DFT results

| compound | space group | system | theory | remark | ionisation energy [eV] | experiment |
|---|---|---|---|---|---|---|
| W2MoS5Se | Cm, no. 8 | nanosheet, 2-layer-thick film | DFT (PBE) | doubtful | 5.44 | - |
| rhombohedral Sb2Se3 | R-3m | sheet, 2 layers | PBE+D3(BJ) | - | 5.15 | Sb2Se3 (orthorhombic, Pbnm setting, Pnma): ionisation energy = 5.13 eV ((100) face, XPS valence band edge and secondary electron cut-off) |
| Al3PAs2(11-20) surface | P3m1, no. 156 | 5.9 Å thick layer | r2SCAN+D3(BJ) | - | 5.64 | - |
| Sn2PtS3Se3 | Cm, no. 8 | nanosheet, 1-layer slab | r2SCAN+rVV10 | doubtful | 5.94 | - |
| lithium indium sulfide (LiInS2) | - | (11-20)-cut slab, about 8 Å thick, orientation given in the ordered crystal's axes, with selenium in place of the outermost sulfur | PBE+D4 | - | 6.28 | - |
| lonsdaleite Si(11-20) surface | - | H-passivated thin film, t = 9.6 Å | PW91 | - | 4.83 | - |
| LiGe2N3 | Cmc21 | (110) surface, 9.6 Å film | r2SCAN meta-GGA | - | 5.86 | - |
| Sb2SeTe2 | R-3m, no. 166 | nanosheet, 1-layer slab | r2SCAN+D4 | doubtful | 5.01 | - |
| In2AlP2As(0 1 0) surface | Cm, no. 8 | 10.3 Å thick layer | DFT-LDA | - | 5.41 | - |
| Cd3SSe2 | Cmc21 | (110) surface, 12.7 Å film | DFT (PBE) | - | 5.86 | - |
| TiSiO4(1 0 0) surface | Cmmm, no. 65 | 6.2 Å thick layer | PBEsol+U | - | 7.91 | - |
| ordered Ga0.5Al0.5N(11-20) surface | R3m, no. 160 | 9.5 Å thick layer | HSE06@PBE | - | 6.56 | - |
| KO3Br(11-20) surface | R3m, no. 160 | 6.0 Å thick layer | DFT (PBE) | - | 6.77 | - |
| gamma-Y2Si2O7(0 1 0) surface | - | 10.8 Å thick layer | AM05 | - | 6.17 | - |
| ZrSiO4 | - | (001)-cut slab, t ≈ 8 Å, outermost O atoms replaced with Se | DFT (PBE) | - | 4.72 | - |
| BiSbSeTe2 | P2/m, no. 10 | nanosheet, 2-layer-thick film | r2SCAN+rVV10 | - | 5.13 | - |
| zirconium oxide (ZrO2) | P42/nmc, no. 137 | (1 0 0) surface plane, 7.2 Å thick layer | r2SCAN meta-GGA | doubtful: the cells may differ in a second way, such as a distortion that only some of them made, so their differences needn't come from the stated change | 6.18 | - |
| MgBe3O4 | Cm | (010) surface, 5.7 Å film | HSE06@PBE | - | 7.43 | - |
| w-BN(11-20) surface | P63mc, no. 186 | 7.6 Å thick layer | HSE03 | - | 7.37 | - |
| ordered Cd0.5Zn0.5Te(1 1 0) surface | I-42d, no. 122 | 6.7 Å thick layer | HSE06@PBE | - | 5.68 | - |
| cadmium mercury zinc telluride (CdHgZnTe3) | Imm2, no. 44 | (0 1 0) surface plane, 9.0 Å thick layer | WC | - | 5.12 | - |
| cadmium sulfide (CdS) | - | (110)-cut slab, t ≈ 15 Å, outermost S atoms replaced with Se | DFT (PBE) | - | 5.74 | - |
| tungsten sulfide (WS2) | P63/mmc, no. 194 | nanosheet, 3-layer-thick film | r2SCAN meta-GGA | - | 5.31 | WS2 (R3m): ionisation energy = 5.74 eV (film, 1 layer) |
| GaBNP(11-20) surface | R3m, no. 160 | 9.6 Å thick layer | DFT (PBE) | - | 5.08 | - |
| BiSbTe3 | C2/m | sheet, 1 layer | PBEsol+D3(BJ) | - | 5.16 | - |
| ordered In0.25Ga0.75N(0 1 0) surface | Cm, no. 8 | 4.9 Å thick layer | optB86b-vdW | - | 5.62 | - |
| Si2CGe | Pmn21 | (100) surface, 10.1 Å film | revPBE | - | 4.68 | - |
| indium gallium nitride (InGa2N3) | Cmc21, no. 36 | (1 0 0) surface plane, 15.0 Å thick layer | DFT (PBE) | - | 6.05 | - |
| platinum sulfide (PtS2) | P-3m1, no. 164 | nanosheet, 4-layer-thick film | PBE+D3(BJ) | - | 5.30 | - |
| Ca3NAs(0 0 1) surface | Pnma, no. 62 | 13.3 Å thick layer | PBEsol+D3 | - | 1.21 | - |
| Hg2MgSTe2(1 0 0) surface | Imm2, no. 44 | 4.5 Å thick layer | HSE06 hybrid DFT | - | 5.72 | - |
| indium gallium phosphide (InGa2P3) | P63mc, no. 186 | (10-10) surface plane, 3.4 Å thick layer | HSE06@PBE | - | 5.81 | - |